Simulation summary

InAlSb2 (P-4m2) by PBE → volume 33 Å³/atom
2H-Ge by PBE → volume 24 Å³/atom; vs measured: Ge (Fd-3m): volume = 22.64 Å³/atom (298 K, diffraction)
Sc2InGaO6 (R3) by PET-OMat-S (machine-learned potential) → volume 12 Å³/atom
TiMo (R-3m) by PBEsol → volume 16 Å³/atom
LaScO3 (P3m1) by r²SCAN → volume 14 Å³/atom; vs measured: LaScO3 (Pnma): volume = 13.31 Å³/atom (diffraction)
cubic perovskite RbZnF3 (Pm-3m) by PBE → volume 15 Å³/atom; vs measured: RbZnF3 (P63/mmc): volume = 14.50 Å³/atom (diffraction)
Sb3Al3N2As4 (P3m1) by PBEsol → volume 22 Å³/atom
TiO2 (Pca21), pressure: 7.5 GPa by PBEsol → volume 9 Å³/atom; vs measured: TiO2 (P42/mnm) at ambient pressure: volume = 10.41 Å³/atom (diffraction)
InGaPAs (Pmm2) by LDA → volume 23 Å³/atom
Ga6P4AsSb (Cm) by GFN1-xTB (tight binding) → volume 24 Å³/atom
vacancy-ordered double perovskite Cs2TeI6 by r²SCAN → volume 47 Å³/atom
Gd3RuO7 (Cmcm) by PBE+U → volume 13 Å³/atom; vs measured: volume = 13.11 Å³/atom (diffraction)
Pt3Cu (Pmmm) by PET-MAD-S 1.6 (machine-learned potential) → volume 15 Å³/atom
TaTiSi2 (Cmmm), -3% (001) biaxial strain by PBE → volume 15 Å³/atom
SrGeSb (R3) by PET-OMAD-S (machine-learned potential) → volume 30 Å³/atom
RuFe2Ni (P4/mmm), pressure: 15 GPa by PBE → volume 11 Å³/atom
ordered Ta0.25Nb0.75C (P-6m2), +2.4% (0001) biaxial strain by PBE → volume 14 Å³/atom
RbPdIn (F-43m), pressure: 1.5 GPa by PBEsol → volume 28 Å³/atom
NbN (Fm-3m), pressure: 10 GPa by optB88-vdW → volume 11 Å³/atom; vs measured: NbN (Fm-3m) at ambient pressure: volume = 10.47 Å³/atom (diffraction)
ordered Sc0.6Al0.4N (R-3m), +2% (11-20) biaxial strain by PBE → volume 11 Å³/atom
CsSnI2Br (P4/mmm), ordered variant in Pmmm by MACE-MPA-0 (machine-learned potential) → volume 47 Å³/atom
BiSbTe3 (R-3m), R-3m order with 0% unlike pairs by SevenNet-0+D3(BJ) (machine-learned potential) → volume 32 Å³/atom
B1 KCl by LDA → volume 28 Å³/atom; vs measured: volume = 31.08 Å³/atom (298 K, diffraction)
tetragonal ZnF2 by SevenNet-0 (machine-learned potential) → volume 12 Å³/atom; vs measured: volume = 11.56 Å³/atom (diffraction)
β-Cr2N (P-31m) by PBEsol → volume 9 Å³/atom; vs measured: volume = 9.97 Å³/atom (diffraction)
Ti5Sn3 (P63/mcm), +1.2% (0001) biaxial strain by PBE → volume 20 Å³/atom; vs measured: unstrained Ti5Sn3 (P63/mcm): volume = 19.13 Å³/atom (diffraction)
AgNiAl2 (P-6m2) by PBE → volume 15 Å³/atom
V2O4Se (C2/m), pressure: 6 GPa by PET-OMat-S (machine-learned potential) → volume 18 Å³/atom
Sn3CuO4 (P4mm) by rev-vdW-DF2 → volume 17 Å³/atom
Tl2TeO3 (C2/m) by PBE → volume 24 Å³/atom; vs measured: Tl2TeO3 (Pban): volume = 20.07 Å³/atom (diffraction)
Nb2CN (P4/mmm) by PBEsol → volume 11 Å³/atom
Ag7Mg (P-6m2) by PBE → volume 18 Å³/atom